DFT results

1. TbScSe2 (R-3m): r2SCAN K0 87 GPa
2. ScMoC2 (R-3m): r2SCAN mean atomic volume 11 Å3/atom
3. 2H-MoTe2: r²SCAN+rVV10 mean atomic volume 26 Å3/atom; vs lab value: volume = 24.96 Å³/atom (diffraction)
4. AlLiGe2As4 (I-4, no. 82): r²SCAN+rVV10 magnetic moment per atom 0.0 Bohr magnetons per atom
5. Ni3MnZr2Sb3 (Imm2, no. 44): r2SCAN formation energy per atom -0.6 eV per atom
6. Cd2SbAs (P21/c, no. 14), temperature: 600, bands: hse06, carriers: holes, doping: 19: AMSET without the carriers' screening of phonons (r²SCAN's bands fitted to HSE06's, with spin-orbit coupling) S (AMSET, p = 10¹⁹ cm⁻³, T = 600 K) 317 uV/K, maximum p-type power factor at 600 K from AMSET 21.8 μW/(cm K²), p-type PF_max (AMSET, best axis, 600 K) 29.9 μW/(cm K²), best-to-worst-axis S²σ ratio at 600 K from AMSET, at the hole concentration that maximises the best-axis S²σ 2.5, peak p-type ZT at 600 K with an assumed lattice thermal conductivity 0.82
7. Cs5GeSbAs2 (Pnma), temperature: 300: r2SCAN highest principal lattice thermal conductivity (LTC) at 300 K from an r2SCAN phonon BTE calculation 0.31 W/m·K, average LTC at 300 K excluding isotope scattering, from r2SCAN Boltzmann transport calculations 0.27 W/m·K, four-phonon scattering rate of heat-carrying phonons normalized to their total rate at 300 K (Boltzmann equation, r2SCAN functional) 14.7 %, cutoff MFP giving half of the total lattice thermal conductivity at 300 K by the BTE with the r2SCAN meta-GGA 8.2 nm, κ_lat along the a axis at 300 K from the phonon Boltzmann equation in r2SCAN 0.26 W/m·K, lattice thermal conductivity along the b axis at 300 K (BTE, r2SCAN) 0.31 W/m·K
8. TlSc2C (P63/mmc, no. 194): r2SCAN K0 90 GPa